Calculated properties

- Si₅Ge₃ [P4̄3m, #215], -2.25% uniaxial strain along [110]: GFN1-xTB (tight binding) (remark: without LO-TO splitting) highest zone-center phonon 426 cm⁻¹
- BiSbSe₃, isolated sheet, +2.4% biaxial strain in its plane: PBE electron effective mass 0.11 electron masses
- BePbS₂ [I4/mcm, #140]: PET-OMat-S (machine-learned potential) (remark: without LO-TO splitting) highest zone-center phonon 477 cm⁻¹
- MgZnSeTe [R3m]: PBEsol electron effective mass 0.13 electron masses
- ZnCdMg₂O₄ [P4mm, #99]: SevenNet-l3i5 (machine-learned potential) (remark: without LO-TO splitting) highest zone-center phonon 542 cm⁻¹
- Zr₂HfSiO₈ [I4̄, #82]: PBE hole mass (harmonic mean over directions) 2.208 m_e
- Mg2SiO4 [I4/mmm]: rigid-ion Morse (force field) volume 9.6 Å³ per atom; vs measured: Mg2SiO4 (Pnma): volume 10.37 Å³/atom (295 K, diffraction)
- PtIrW₂ [Pmm2, #25]: PBEsol calculated band gap 0.00 eV
- SiO₂ (silica) [C2, #5]: PBE shortest distance from Si to its first shell of neighbours 1.616 Å, longest distance from Si to its first shell of neighbours 1.651 Å
- antifluorite magnesium stannide: revTPSS volume 25.9 Å³ per atom; vs measured: volume 25.80 Å³/atom (diffraction)
- rutile germanium dioxide, +2.25% biaxial strain in the (110) plane, other dimensions held: MACE-MPA-0 (machine-learned potential) lowest optical phonon at the zone centre (negative if imaginary) 169.9 cm⁻¹
- antiperovskite SnCa₃O, +0.75% biaxial strain in the (001) plane: PBE energy relative to the unstrained cell 0.830 meV/atom, mean in-plane stress, positive in tension 0.842 GPa
- ZrTiN₂ [P4/mmm, #123]: PBEsol density of states within about 0.2 eV of the Fermi level 0.401 states/eV per atom, mean Fermi velocity 7.531 10⁵ m/s
- TiZrCl₈ [P2, #3]: r2SCAN (remark: doubtful) hole mass (harmonic mean over directions) 1.888 m_e
- Zr₃N₄ (zirconium(IV) nitride) [Fd3̄m, #227]: PBE density 5.696 g/cm³, mean distance to the nearest neighbour 2.140 Å, lattice constant a 9.161 Å, mean distance from the Zr site to its first shell of neighbours 2.193 Å; vs measured: Zr3N4 (phase not stated): density 5.9 g/cm³
- NbNaN₂ [R3̄m, #166]: PBE volume 12.1 Å³ per atom
- NiPtPdFe₃ [P3m1, #156]: LDA density of states within about 0.2 eV of the Fermi level 0.606 states/eV per atom, spin polarisation near the Fermi level -42.37 %, largest spin moment on one atom 2.711 μB
- LaBN₂ [P1̄, #2], -3% biaxial strain in the (010) plane: MACE-MPA-0 (machine-learned potential) energy relative to the unstrained cell 17.60 meV/atom, mean in-plane stress, positive in tension -7.403 GPa
- Al₂NbTi₃C₂ [P3̄m1, #164], P-3m1 order with 17% unlike pairs: SevenNet-l3i5 (machine-learned potential) formation energy -0.73 eV per atom
- Si₂CGe [P3m1, #156], at 4 GPa: PBEsol change in volume -3.753 %
- PtFe₃ [R3̄m, #166]: LDA volume 12.2 Å³ per atom; vs measured: PtFe3 (Pm-3m): volume 14.49 Å³/atom (diffraction)
- Ga₂AsBi [P4̄m2, #115], -2.25% biaxial strain in the (110) plane: PBE+D3(BJ) volume 26.7 Å³ per atom
- Mo₃NbTaW [Cmm2, #35]: PET-OMat-S (machine-learned potential) bulk modulus 234 GPa
- PdIrTi₂Si₄ [Pm, #6]: PBEsol lattice constant a 4.692 Å, lattice constant b 3.771 Å, lattice constant c 6.412 Å, density 7.419 g/cm³, mean distance to the nearest neighbour 2.412 Å, β of the conventional cell 91.46 °
- Ga₄NP₂As [Amm2, #38], at 8 GPa: GFN1-xTB (tight binding) volume 18.6 Å³ per atom
- Ba2NbSnO6 [P4/mmm]: PBE (remark: doubtful) density of states within about 0.2 eV of the Fermi level 0.102 states/eV per atom
- AlB2N3 [P-6m2]: rev-vdW-DF2 lattice constant a 2.771 Å, lattice constant c 19.26 Å, density 2.350 g/cm³, mean distance to the nearest neighbour 1.600 Å
- AlGaScN₃ [I4mm, #107], -3% biaxial strain in the (001) plane: HSE06 calculated smallest direct gap 1.887 eV
- InGa4N5 [I-4]: PBEsol electron effective mass 0.12 electron masses
- ZrS₂ (zirconium disulfide) [P3̄m1, #164], -1.5% biaxial strain in the (0001) plane, other dimensions held: B3LYP calculated smallest direct gap 2.640 eV
- LaB₆ (lanthanum hexaboride) [Pm3̄m, #221], at 8 GPa: LDA (remark: without LO-TO splitting) highest zone-center phonon 1364 cm⁻¹; vs measured: LaB6 (Pm-3m) at ambient pressure: highest zone-centre phonon 1258 cm⁻¹ (single crystal, A1g mode, highest of the Raman-active modes, Raman scattering)
- Co₁₂Lu₂As₇ [P6̄, #174]: PBE largest spin moment on one atom 0.930 μB